Calculations on montroydite (mercury(II) oxide) (under uniaxial strain of -2.4% in the [010] direction) with rev-vdW-DF2 yield a volume of 16.4 Å³/atom. Measurements on unstrained HgO (Pnma) find a volume of 16.07 Å³/atom (diffraction).
With PBEsol, we obtain for HfNZr2 (Immm, No. 71) ((001) in-plane biaxial strain of +1.5%) a D(E) averaged from about 0.2 eV below to about 0.2 eV above EF of 0.582 states/eV per atom, a ⟨vF⟩ of 3.613 10⁵ m/s, an energy difference ΔE with respect to the unstrained lattice of 7.649 meV/atom and an average of the two in-plane principal stresses (tension taken as positive) of 4.689 GPa.
Calculations on KHfTe2 (R3m) with r²SCAN yield a bulk modulus K of 38 GPa.
With PBEsol, we obtain for Mo3Ru (P2_1/m, No. 11) (at 6 GPa) a volume of 14.7 Å³/atom.